{"compound": "ordered InAs0.75Sb0.25", "space_group": "P-43m", "method": "GFN1-xTB (tight binding)", "mean atomic volume [Å³ per atom]": 29.7}
{"compound": "ordered In0.25Ga0.75Se", "space_group": "P2_1/m", "method": "PET-OMAD-S+D3(BJ) (machine-learned potential)", "remark": "without LO-TO splitting", "maximum zone-center phonon frequency (no LO-TO splitting) [cm^-1]": 295}
{"compound": "NiAs-type MoN", "space_group": "P63/mmc", "system": "(10-10) surface, 10.0 Å film", "method": "MACE-MPA-0 (machine-learned potential)", "specific surface energy [J m-2]": 0.83}
{"compound": "millerite (NiS)", "space_group": "R3m", "method": "DFT (r2SCAN)", "electronic DOS in a window of about ±0.2 eV centered on the Fermi energy [states/eV per atom]": 0.461}
{"compound": "(010)-oriented CdMgO3Zn surface", "space_group": "Cm", "system": "5.0 Å thick film", "method": "r2SCAN+D3(BJ)", "ionisation energy [eV]": 5.70}
{"compound": "ordered Ga0.6Al0.4As", "space_group": "Cm", "system": "substitutional Hg on the Ga site (site 2 of 2), sublattice concentration 1/9", "observed": "Ga0.6Al0.4As (alloy, F-43m): band gap 1.92 eV (film, 296 K, band-edge photoluminescence peak energy, composition by AES)", "method": "rVV10", "calculated widest DOS gap near the Fermi level EF [eV]": 0.312, "calculated energy of the lowest unoccupied state relative to the highest occupied state [eV]": 0.000}
{"compound": "rhombohedral BiI3", "space_group": "R-3", "observed": "volume 42.23 Å³/atom (diffraction)", "method": "SevenNet-0+D3(BJ) (machine-learned potential)", "mean atomic volume [Å³ per atom]": 41.8}
{"compound": "GaAlN2", "space_group": "P3m1", "system": "(11-20) surface, 4.8 Å film", "method": "DFT (r2SCAN)", "electron affinity (EA) [eV]": 3.59}
{"compound": "ordered SbSBr0.5I0.5", "space_group": "Pmn2_1", "method": "PBE+D3(BJ)", "compression modulus [GPa]": 23}
{"compound": "(11-20)-oriented B2NP surface", "space_group": "R3m", "system": "7.3 Å thick film", "method": "DFT-LDA", "electron affinity (EA) [eV]": 5.11}
{"compound": "ScBiSb2Te6", "space_group": "Pm", "system": "sheet, 1 layer", "method": "PET-OMAD-S+D3(BJ) (machine-learned potential)", "E_form [eV atom⁻¹]": -0.26}
{"compound": "ordered PtNiSi0.5Ge1.5", "space_group": "Pm", "method": "DFT (r2SCAN)", "electronic DOS in a window of about ±0.4 eV centered on the Fermi energy [states/eV per atom]": 0.318}
{"compound": "In2N7Sc5", "space_group": "Immm", "system": "substitutional Sn on the In site, sublattice concentration 1/4", "method": "DFT-LDA", "remark": "doubtful: it includes the strain energy of another functional's geometry", "substitutional energy [eV]": 0.63}
{"compound": "(001)-oriented GeSiTi surface", "space_group": "P2/c", "system": "9.1 Å thick film", "method": "DFT-LDA", "calculated electronic band gap [eV]": 0.00}
{"compound": "In2Ga2AsP3", "space_group": "Fmm2", "method": "PET-OMAD-S (machine-learned potential)", "energy relative to the composition-weighted average of InGaP2 and InGaAs2 in their P-4m2 forms [meV/atom]": 1.983}
{"compound": "Au3Li2Rb", "space_group": "P-3m1", "method": "DFT (PBE)", "transverse wave speed cT in a polycrystalline solid [km/s]": 1.221, "Debye temperature derived from elastic moduli [K]": 141.2}